At the r2SCAN level, Ni2CdSm4CaO12 in P-1 shows a V/N of 12.2 Å³ per atom.
At the revTPSS level, Pd3Be16Zn5 in P-43m shows a V/N of 9.6 Å³ per atom.
According to r2SCAN, La2Ru3Ge5 in Ibam has a V/N of 18.7 Å³ per atom.
According to r2SCAN+rVV10, CsSe3S3 in C2/c has a V/N of 31.0 Å³ per atom.
According to r2SCAN, Ca3Sr2Si2N6 in C2/c has a V/N of 15.1 Å³ per atom.
At the r2SCAN level, TaTiAgSrO6 in P2_1 (spin polarization neglected) shows a V/N of 12.1 Å³ per atom.
According to r2SCAN, PdBa35O36 in Amm2 has a V/N of 20.4 Å³ per atom.
At the r2SCAN level, MnNb in Pm-3m shows a V/N of 14.2 Å³ per atom.
According to r2SCAN, ordered Ge0.5Si0.5O2 in P2_1 has a V/N of 14.5 Å³ per atom.
According to r2SCAN, TcMo5Ge6Si6 in Cmm2 has a V/N of 14.9 Å³ per atom.
According to r2SCAN+rVV10, Sc2VO5 in Cmc21 has a V/N of 12.2 Å³ per atom. In the lab, Sc2VO5 (I-4) shows a volume of 11.08 Å³/atom (296 K, diffraction).
At the r2SCAN+rVV10 level, In2PdLi in Fm-3m shows a V/N of 17.3 Å³ per atom.
According to r2SCAN+U, Zn4Ac6O13 in Cm has a V/N of 14.8 Å³ per atom.
At the r2SCAN level, Ag2SiO3 in C2/c shows a V/N of 15.0 Å³ per atom. Measurements on Ag2SiO3 (P212121) find a volume of 13.35 Å³/atom (diffraction).
According to r2SCAN, Ga2Ir in Fm-3m has a V/N of 16.9 Å³ per atom. As measured, Ga2Ir (Cmcm) has a volume of 15.32 Å³/atom (diffraction).
At the r2SCAN level, Al8Mn5 in C2/m shows a V/N of 13.9 Å³ per atom.
At the r2SCAN level, HfZnN2 in P6_3mc shows a V/N of 12.1 Å³ per atom.
According to r2SCAN, W3NaCN3 in P-3m1 has a V/N of 10.5 Å³ per atom.
According to r2SCAN+rVV10, ordered Cs0.5Rb0.5Ni6In7 in R3m has a V/N of 20.0 Å³ per atom.
At the r2SCAN level, In5Pt3 in P4/nmm shows a V/N of 20.9 Å³ per atom.
According to r2SCAN, Nb15Cu2Ba10Rb3O50 in Pm has a V/N of 15.4 Å³ per atom.
According to r2SCAN, MgAgKSiO4 in Pc has a V/N of 14.0 Å³ per atom.
At the r2SCAN+rVV10 level, VHfTe in P4/nmm shows a V/N of 22.2 Å³ per atom.
At the r2SCAN level, Tc3RuO in P-3m1 (no spin) shows a V/N of 13.3 Å³ per atom.